[PBEsol] MgCd2Zn3S6 [No. 156], (11-20) plane strained biaxially by +1%: harmonic mean of the directional hole effective masses = 0.523 m_0, E_strain = 1.349 meV per atom, mean in-plane normal stress in the tension-positive convention = 1.153 GPa
[PET-OMat-S (machine-learned potential)] ordered Sn1.25Si0.75Pb [No. 156]: cell volume per atom = 34.4 Å³/atom
[r2SCAN] La2Rh4IrAs3 [P-4m2]: cell volume per atom = 18.7 Å³/atom
[SevenNet-0 (machine-learned potential)] Cu2O [Fm-3m]: cell volume per atom = 11.6 Å³/atom; vs measured: Cu2O (Pn-3m): volume 12.96 Å³/atom (diffraction)
[MACE-MPA-0 (machine-learned potential)] CdCoC4N4Se4 [No. 82] (remark: doubtful: it relaxed to a cell whose proportions differ from the given one's by over 8%; without LO-TO splitting): highest-frequency Γ mode without LO–TO splitting = 2139 cm⁻¹
[rVV10] ZrMoSe2Te2 [P2/m]: cell volume per atom = 25.8 Å³/atom
[rev-vdW-DF2] WSeTe [No. 164]: cell volume per atom = 22.9 Å³/atom
[HSEsol] Sc2GaSb [Cmcm], -2.4% uniaxial strain along [001]: density of states N(E) averaged over approximately EF ± 0.2 eV = 0.347 states/eV per atom, E_strain = 4.965 meV per atom, uniaxial tensile stress (negative in compression) = -2.911 GPa
[r2SCAN] Ta3Sn [No. 223], uniaxial strain ε = +1% along [111]: cell volume per atom = 18.6 Å³/atom; vs measured: unstrained Ta3Sn (Pm-3n): volume 18.36 Å³/atom (diffraction)
[HSE06] Ba6Zn2GaIn3 [No. 71]: cell volume per atom = 37.2 Å³/atom
[PBE+U] CdCoRhO4 [No. 62]: magnetic moment per atom = 0.00 μB per atom
[HSE06] CrAu2 [No. 139] (remark: doubtful: it includes the strain energy of another functional's geometry): formation energy from the elements = -0.09 eV/atom
[r²SCAN+D3(BJ)] LaFCl2 [No. 160], uniaxial strain ε = +0.5% along [1-100]: cell volume per atom = 23.8 Å³/atom
[r2SCAN] AgSbTe2 [Cmmm]: formation energy from the elements = 0.00 eV/atom; vs measured: AgSbTe2 (Fm-3m): formation enthalpy -44.5 kJ/mol, or -0.115 eV/atom (298 K, EMF)
[r2SCAN] ordered Cs0.2Na0.8Cl [No. 71]: CBM effective mass = 0.43 m_0
[HSE06] NaCuZrSe3 [No. 63], keeping the NaCuZrS3 lattice: computed energy band gap = 0.72 eV; vs measured: unstrained NaCuZrSe3 (Pnma): band gap 1.0 eV (powder, diffuse reflectance)